D022 Al3Ta by PET-OMAD-S (machine-learned potential) -> isotropic shear modulus μ (Hill approximation) 83.93 GPa, modulus of elasticity (Hill average) 205.7 GPa, Poisson's ratio (Voigt–Reuss–Hill average) 0.225, v_L (polycrystal) 5.823 km/s, polycrystalline transverse sound velocity 3.468 km/s, elastic Debye temperature θ_D 457.7 K
AsMgNa (P4/nmm) by PET-OMAD-S (machine-learned potential) -> isotropic shear modulus μ (Hill approximation) 18.66 GPa, modulus of elasticity (Hill average) 46.92 GPa, elastic constant C11 71.82 GPa, elastic constant C12 8.29 GPa, elastic constant C13 17.48 GPa, elastic constant C33 59.94 GPa
cubic antiperovskite INa3O by GGA-PBEsol -> isotropic shear modulus μ (Hill approximation) 22.19 GPa, modulus of elasticity (Hill average) 54.09 GPa, elastic constant C11 59.87 GPa, elastic constant C12 18.12 GPa, elastic constant C44 23.12 GPa
rock-salt SrTe (Fm-3m) by GGA-PBE -> isotropic shear modulus μ (Hill approximation) 20.23 GPa, modulus of elasticity (Hill average) 50.24 GPa, elastic constant C11 75.17 GPa, elastic constant C12 11.00 GPa, elastic constant C44 14.73 GPa
In3NP2 (P3m1) by GGA-PBEsol -> isotropic shear modulus μ (Hill approximation) 31.00 GPa, modulus of elasticity (Hill average) 82.02 GPa, elastic constant C11 120.0 GPa, elastic constant C12 53.90 GPa, elastic constant C13 49.45 GPa, elastic constant C33 150.9 GPa
InBNP (P3m1) by PET-OMAD-S (machine-learned potential) -> isotropic shear modulus μ (Hill approximation) 65.22 GPa, modulus of elasticity (Hill average) 167.9 GPa, elastic constant C11 229.3 GPa, elastic constant C12 72.78 GPa, elastic constant C13 66.32 GPa, elastic constant C33 325.0 GPa
Ag2AuIn (P3m1) by PET-OMat-S (machine-learned potential) (remark: doubtful: it relaxed to a cell whose proportions differ from the given one's by over 8%) -> isotropic shear modulus μ (Hill approximation) 13.44 GPa, modulus of elasticity (Hill average) 37.80 GPa, elastic constant C11 68.53 GPa, elastic constant C12 55.99 GPa, elastic constant C13 73.60 GPa, elastic constant C33 126.9 GPa
Ni3PtAl4 (Im-3m) by PET-OMAD-S (machine-learned potential) -> isotropic shear modulus μ (Hill approximation) 51.90 GPa, modulus of elasticity (Hill average) 140.9 GPa, highest phonon frequency at q = 0 for the cell used in the calculation 371.5 cm^-1, alloy formation enthalpy from the Pm-3m parent compounds NiAl and PtAl 20.27 meV per atom, Poisson's ratio (Voigt–Reuss–Hill average) 0.357, v_L (polycrystal) 5.426 km/s
ZrWTi2C4 (I-4m2) by PET-MAD-S 1.6 (machine-learned potential) -> isotropic shear modulus μ (Hill approximation) 167.4 GPa, modulus of elasticity (Hill average) 409.8 GPa, elastic constant C11 557.8 GPa, elastic constant C12 97.98 GPa, elastic constant C13 87.37 GPa, elastic constant C33 564.3 GPa
LiPSr (P63/mmc) by GGA-PBEsol -> isotropic shear modulus μ (Hill approximation) 39.27 GPa, modulus of elasticity (Hill average) 92.52 GPa, elastic constant C11 109.7 GPa, elastic constant C12 21.08 GPa, elastic constant C13 25.48 GPa
K4SSe (P4/mmm) by LDA -> isotropic shear modulus μ (Hill approximation) 9.92 GPa, modulus of elasticity (Hill average) 25.87 GPa, highest phonon frequency at q = 0 for the cell used in the calculation 179.8 cm^-1, Poisson's ratio (Voigt–Reuss–Hill average) 0.304, v_L (polycrystal) 3.956 km/s, polycrystalline transverse sound velocity 2.098 km/s
NaCl-type BaS by GGA-PBE -> isotropic shear modulus μ (Hill approximation) 24.48 GPa, modulus of elasticity (Hill average) 61.48 GPa, elastic constant C11 90.28 GPa, elastic constant C12 17.81 GPa, elastic constant C44 18.74 GPa, Poisson's ratio (Voigt–Reuss–Hill average) 0.256
C2SiTi (P3m1), -1% strain applied along the [1-100] axis by GGA-PBEsol -> isotropic shear modulus μ (Hill approximation) 77.93 GPa, modulus of elasticity (Hill average) 204.9 GPa, ΔE vs. the undeformed cell 0.911 meV per atom, uniaxial stress (tension positive) -2.467 GPa, Poisson's ratio (Voigt–Reuss–Hill average) 0.315, v_L (polycrystal) 8.915 km/s
HgTe (F-43m), at 4 GPa by GGA-PBEsol -> isotropic shear modulus μ (Hill approximation) 12.27 GPa, modulus of elasticity (Hill average) 34.52 GPa, elastic constant C11 70.22 GPa, elastic constant C12 57.37 GPa, elastic constant C44 18.89 GPa, Poisson's ratio (Voigt–Reuss–Hill average) 0.407 [expt.: HgTe (F-43m) at ambient pressure: shear modulus = 14.6 GPa (290 K, Hill average from single-crystal stiffnesses), Young's modulus = 39.4 GPa (290 K, Hill average from single-crystal stiffnesses), Poisson's ratio = 0.344 (isotropic average of measured elastic constants); HgTe (zinc blende, F-43m) at ambient pressure: C44 = 21.1 GPa (300 K); HgTe (zincblende, F-43m) at ambient pressure: C11 = 54.8 GPa (290 K), C12 = 38.1 GPa (290 K)]
Ca2STe (P4/mmm) by PET-OMAD-S (machine-learned potential) -> isotropic shear modulus μ (Hill approximation) 30.56 GPa, modulus of elasticity (Hill average) 75.29 GPa, highest phonon frequency at q = 0 for the cell used in the calculation 241.4 cm^-1, alloy formation enthalpy from the Fm-3m parent compounds CaS and CaTe 111.6 meV per atom, Poisson's ratio (Voigt–Reuss–Hill average) 0.232, v_L (polycrystal) 4.870 km/s
corundum-type Ga2O3 by PET-OMAD-S (machine-learned potential) -> isotropic shear modulus μ (Hill approximation) 92.55 GPa, modulus of elasticity (Hill average) 242.3 GPa, elastic constant C11 373.5 GPa, elastic constant C12 165.6 GPa, elastic constant C13 127.8 GPa, elastic constant C33 323.7 GPa [expt.: Ga2O3 (R-3c): Young's modulus = 283.4 GPa (film, (0001) face, nanoindentation); Ga2O3 (β, C2/m): shear modulus = 88 GPa (Voigt average from measured single-crystal stiffnesses)]
HfW3Al2C2 (P3m1) by PET-OMat-S (machine-learned potential) -> isotropic shear modulus μ (Hill approximation) 99.57 GPa, modulus of elasticity (Hill average) 253.9 GPa, elastic constant C11 306.9 GPa, elastic constant C12 106.4 GPa, elastic constant C13 145.7 GPa, elastic constant C33 283.6 GPa
Ag2InGe (P4/mmm) by SevenNet-0 (machine-learned potential) -> isotropic shear modulus μ (Hill approximation) 2.44 GPa, modulus of elasticity (Hill average) 7.23 GPa, elastic constant C11 78.24 GPa, elastic constant C12 71.30 GPa, elastic constant C13 66.71 GPa, elastic constant C33 86.20 GPa
AlAs2Ga2N (I-4m2) by PET-MAD-S 1.6 (machine-learned potential) -> isotropic shear modulus μ (Hill approximation) 51.82 GPa, modulus of elasticity (Hill average) 130.7 GPa, elastic constant C11 170.8 GPa, elastic constant C12 39.06 GPa, elastic constant C13 65.13 GPa, elastic constant C33 141.4 GPa
TiNi2Sn (Fm-3m), at 8 GPa by PET-OMAD-S (machine-learned potential) -> isotropic shear modulus μ (Hill approximation) 47.45 GPa, modulus of elasticity (Hill average) 131.7 GPa, elastic constant C11 220.0 GPa, elastic constant C12 184.5 GPa, elastic constant C44 89.36 GPa, Poisson's ratio (Voigt–Reuss–Hill average) 0.388
KLiTe (P4/nmm) by GGA-PBEsol -> isotropic shear modulus μ (Hill approximation) 12.69 GPa, modulus of elasticity (Hill average) 31.74 GPa, elastic constant C11 42.54 GPa, elastic constant C12 8.31 GPa, elastic constant C13 14.49 GPa
Al3NiPtRh (P4mm) by PET-OMat-S (machine-learned potential) -> isotropic shear modulus μ (Hill approximation) 56.35 GPa, modulus of elasticity (Hill average) 152.7 GPa, elastic constant C11 216.4 GPa, elastic constant C12 143.8 GPa, elastic constant C13 163.6 GPa, elastic constant C33 202.2 GPa
wurtzite InN by GGA-PBEsol -> isotropic shear modulus μ (Hill approximation) 54.11 GPa, modulus of elasticity (Hill average) 143.2 GPa, elastic constant C11 214.5 GPa, elastic constant C12 106.2 GPa, elastic constant C13 88.13 GPa, elastic constant C33 222.1 GPa [expt.: C12 = 104 GPa (wurtzite, 300 K); InN (P63mc): C11 = 225 GPa (film, grazing-incidence inelastic x-ray scattering), C13 = 108 GPa (film, grazing-incidence inelastic x-ray scattering), C33 = 265 GPa (film, grazing-incidence inelastic x-ray scattering)]
AlRh2Zn (P4/mmm) by PET-OMAD-S (machine-learned potential) -> isotropic shear modulus μ (Hill approximation) 96.70 GPa, modulus of elasticity (Hill average) 248.3 GPa, highest phonon frequency at q = 0 for the cell used in the calculation 327.9 cm^-1, alloy formation enthalpy from the Pm-3m parent compounds RhZn and RhAl -46.77 meV per atom, Poisson's ratio (Voigt–Reuss–Hill average) 0.284, v_L (polycrystal) 5.818 km/s
As3In4Sb (P3m1) by GGA-PBEsol -> isotropic shear modulus μ (Hill approximation) 22.86 GPa, modulus of elasticity (Hill average) 59.69 GPa, elastic constant C11 82.72 GPa, elastic constant C12 39.47 GPa, elastic constant C13 28.98 GPa, elastic constant C33 100.0 GPa
CdPbSe2 (R-3m) by PET-OMAD-S (machine-learned potential) -> isotropic shear modulus μ (Hill approximation) 23.96 GPa, modulus of elasticity (Hill average) 63.07 GPa, elastic constant C11 85.02 GPa, elastic constant C12 40.99 GPa, elastic constant C13 43.40 GPa, elastic constant C33 88.60 GPa
magnesite (CMgO3) by GGA-PBEsol -> isotropic shear modulus μ (Hill approximation) 67.32 GPa, modulus of elasticity (Hill average) 168.7 GPa, elastic constant C11 257.6 GPa, elastic constant C12 76.60 GPa, elastic constant C13 60.97 GPa, elastic constant C33 150.3 GPa [expt.: shear modulus = 68 GPa (magnesite), Young's modulus = 169.7 GPa (magnesite), C11 = 259 GPa (magnesite, 298 K), C12 = 75.6 GPa (ultrasonic), C13 = 58.8 GPa (ultrasonic), C33 = 153.7 GPa (Brillouin spectroscopy)]
Ga2PAs (R-3m) by GFN1-xTB (tight binding) -> isotropic shear modulus μ (Hill approximation) 29.12 GPa, modulus of elasticity (Hill average) 77.28 GPa, elastic constant C11 112.6 GPa, elastic constant C12 53.99 GPa, elastic constant C13 57.87 GPa, elastic constant C33 104.8 GPa
purple plague (Al2Au) by PET-OMAD-S (machine-learned potential) -> isotropic shear modulus μ (Hill approximation) 36.29 GPa, modulus of elasticity (Hill average) 97.29 GPa, elastic constant C11 133.2 GPa, elastic constant C12 85.84 GPa, elastic constant C44 48.33 GPa, highest phonon frequency at q = 0 for the cell used in the calculation 313.6 cm^-1
GeSi3 (P-4m2), (001)-plane biaxial strain: -0.8% by GGA-PBEsol -> isotropic shear modulus μ (Hill approximation) 59.76 GPa, modulus of elasticity (Hill average) 147.3 GPa, elastic constant C11 181.6 GPa, elastic constant C12 33.27 GPa, elastic constant C13 60.17 GPa
Ga2PSb (I-42d) by GGA-PBEsol -> isotropic shear modulus μ (Hill approximation) 40.90 GPa, modulus of elasticity (Hill average) 101.8 GPa, elastic constant C11 105.5 GPa, elastic constant C12 46.40 GPa, elastic constant C13 47.50 GPa
GaNi (Pm-3m), same cell size and shape as RuGa by MACE-MPA-0 (machine-learned potential) -> isotropic shear modulus μ (Hill approximation) 11.46 GPa, modulus of elasticity (Hill average) 32.61 GPa, elastic constant C11 73.23 GPa, elastic constant C12 69.04 GPa, elastic constant C44 28.91 GPa, Poisson's ratio (Voigt–Reuss–Hill average) 0.423